Calculated properties

[DFT-PBE] zinc oxide (space group P6₃mc, hexagonal): atomic volume = 12 Å3/atom
[PW91] β-tin, -2% (001) biaxial strain: atomic volume = 28 Å3/atom [measured: unstrained Sn (I41/amd): volume = 27.05 Å³/atom (diffraction)]
[PET-MAD-S 1.6 (machine-learned potential)] Hf₃CN₂ (space group P-3m1, trigonal), +1.6% (0001) biaxial strain: atomic volume = 12 Å3/atom
[DFT (LDA)] cubic tungsten trioxide: atomic volume = 13 Å3/atom [measured: WO3 (P21/c): volume = 13.22 Å³/atom (diffraction)]
[RPBE] titanium aluminide (space group P4/nmm, tetragonal), uniaxial strain ε = +1% along [110]: atomic volume = 17 Å3/atom
[SevenNet-l3i5 (machine-learned potential)] In2Ga3Sb5 (space group C2): atomic volume = 32 Å3/atom
[GFN1-xTB (tight binding)] GaAlAs₂ (space group Pmn2₁, orthorhombic): atomic volume = 23 Å3/atom
[DFT-PBEsol] CrTiCN (space group Cm, monoclinic): atomic volume = 9 Å3/atom
[DFT-PBE] NbMoN₂ (space group P-3m1, trigonal), -0.8% (0001) biaxial strain: atomic volume = 10 Å3/atom
[DFT-PBEsol] B2 MgAu (space group Pm-3m): atomic volume = 17 Å3/atom [measured: volume = 17.48 Å³/atom (diffraction)]
[DFT-PBE] 2H-silicon carbide, wurtzite-type initial configuration: atomic volume = 10 Å3/atom [measured: volume = 10.34 Å³/atom (diffraction)]
[PET-OMat-S (machine-learned potential)] ZrNbN₂ (space group P-6m2, hexagonal), uniaxial strain ε = +2.4% along [11-20]: atomic volume = 12 Å3/atom
[DFT-r2SCAN] NaLaZr₂O₆ (space group Imm2, orthorhombic): atomic volume = 14 Å3/atom
[PBE+U] Sr₃FeMoO₇ (space group I4mm, tetragonal): atomic volume = 14 Å3/atom
[DFT-PBE] Pb₂TiSiO₆ (space group P4/mmm, tetragonal), external pressure of 5 GPa: atomic volume = 11 Å3/atom
[MACE-MPA-0 (machine-learned potential)] Pb₂SnTiO₆ (space group Fm-3m, cubic): atomic volume = 13 Å3/atom
[DFT-PBE] TiMn4Al8 (space group I4/mmm): atomic volume = 14 Å3/atom
[MACE-MPA-0 (machine-learned potential)] WCoSi (space group P3112): atomic volume = 13 Å3/atom
[DFT-PBEsol] Zn₅HgS₆ (space group P3m1, trigonal): atomic volume = 20 Å3/atom
[PET-OMat-S+D3(BJ) (machine-learned potential)] KNaNiF4 (space group Fmm2): atomic volume = 14 Å3/atom
[DFT (LDA)] Cr2As (space group P4/nmm), +2% biaxial strain in the (001) plane: atomic volume = 13 Å3/atom [measured: unstrained Cr2As (P4/nmm): volume = 13.64 Å³/atom (diffraction)]
[DFT (LDA)] GaAlNSb (space group P3m1, trigonal): atomic volume = 18 Å3/atom
[MACE-MPA-0 (machine-learned potential)] cadmium metastannate (space group Cm, monoclinic), -1% (100) biaxial strain: atomic volume = 13 Å3/atom
[DFT-PBEsol] TaW₂N₃ (space group P-62c, hexagonal), +2.4% (0001) biaxial strain: atomic volume = 11 Å3/atom
[PET-OMat-S (machine-learned potential)] GeCSi₆ (space group R3, rhombohedral), -1% (0001) biaxial strain: atomic volume = 16 Å3/atom
[MACE-MPA-0 (machine-learned potential)] HfZr3Se8 (space group P-4m2): atomic volume = 24 Å3/atom
[DFT (LDA)] CuAu-ordered GaAlN2 (space group P-4m2), +3% uniaxial strain along [001]: atomic volume = 11 Å3/atom
[DFT-PBEsol] LiLa₄AuO₈ (space group Cmmm, orthorhombic), uniaxial strain ε = +4.5% along [001]: atomic volume = 15 Å3/atom [measured: unstrained LiLa4AuO8 (Cmmm): volume = 14.80 Å³/atom (diffraction)]
[DFT-PBEsol] In3AlP2As2 (space group Cm), +1.5% biaxial strain in the (100) plane: atomic volume = 26 Å3/atom
[DFT-r2SCAN] InAl3N4 (space group Pm): atomic volume = 12 Å3/atom
[DFT-PBE] Mg₈Ni₃In (space group P-3c1, trigonal): atomic volume = 18 Å3/atom
[CHGNet 0.3.0 (machine-learned potential)] Pt₅NiSi₃ (space group Amm2, orthorhombic) (remark: doubtful: it relaxed to a cell whose proportions differ from the given one's by over 8%): atomic volume = 15 Å3/atom